Within HSE06 hybrid DFT, Fe2Co3Sn [P-3m1, #164] is found to have an enthalpy of formation of -0.30 eV atom⁻¹.
Within DFT (PBEsol), TiPtAu [P4/nmm] is found to have an atomic volume of 15.8 Å^3/atom.
Within PET-MAD-S 1.6 (machine-learned potential), B2 RuAl [Pm-3m] (+1% biaxial strain in the (110) plane) is found to have an atomic volume of 13.4 Å^3/atom. Experiment gives unstrained RuAl (Pm-3m) a volume of 13.39 Å³/atom (diffraction).
Within DFT (PBEsol), Zn2PbO4 [Fd-3m, #227] is found to have a wavenumber of the lowest-lying optical phonon at the Brillouin zone centre (negative if imaginary) of 97.32 1/cm.